First-principles data

Calculations on Cd2HfSnO6 (Cm, No. 8) with PW91 (remark: doubtful) yield a hole conductivity effective mass (directional harmonic mean) of 2.569 m_e.
Calculations on ellisite (Tl3AsS3) (R3m, No. 160) with MACE-MPA-0 (machine-learned potential) yield a volume per atom of 29 Å^3/atom. Experimentally, it has a volume of 26.41 Å³/atom (diffraction).
With GGA-PBE, we obtain for a sheet of MnPtSe3S (remark: doubtful) an ionisation energy of 5.6 eV.
Calculations on a sheet of TiCrI6 (R3) (1 layer) with PBE+D3(BJ) yield a net magnetization of 0.5 Bohr magnetons per atom.
With AM05, we obtain for Si at the N position in GaAlNAs (Pmm2, No. 25) (1-in-8 replacement) (remark: doubtful: the average over energy may be far from the value at the Fermi level itself, and can even change the other way) a D(E) averaged from about 0.4 eV below to about 0.4 eV above E_F of 0.161 states/eV per atom.
Calculations on Mg2AgAu (P4/mmm, No. 123) with GGA-PBEsol yield a bulk modulus K of 84 GPa.
With SevenNet-l3i5 (machine-learned potential), we obtain for a neutral Ni-site vacancy in Ni3Sn (P6_3/mmc, No. 194) (Sn-rich limit, 24-atom supercell) a formation enthalpy of 0.4 eV.
Calculations on Au6Cu (R-3m, No. 166) with PET-MAD-S 1.6 (machine-learned potential) yield a volume per atom of 17 Å^3/atom.
Calculations on the (11-20) surface of InGaNAs (P3m1) (3.8 Å film) with GGA-PBEsol yield a mean nearest-neighbour distance of 2.030 angstrom, a z_max − z_min of the slab's atomic positions of 2.957 angstrom and a smallest interatomic separation of 1.831 angstrom.
With GGA-PBEsol, we obtain for the (0001) face of MnFe2Ni9 (P-3m1, No. 164) (thickness t = 18.2 Å) a D(E) averaged from about 0.2 eV below to about 0.2 eV above E_F of 0.809 states/eV per atom, an electron spin polarization in an energy window around E_F of -49.63 % and a largest atomic spin magnetic moment of 3.078 μB.
With RPBE, we obtain for Ba at the La position (next to 2 C) in La6In2CO (P4/mmm, No. 123) (dopant: Ba, 8.33%) a D(E) averaged from about 0.4 eV below to about 0.4 eV above E_F of 0.653 states/eV per atom.
Calculations on a thin film exposing the (11-20) face of ordered Ga0.5Al0.5N (approximately 8 Å thick, with Sc on the outermost Ga sites) with r²SCAN yield a CBM depth below vacuum of 1.8 eV.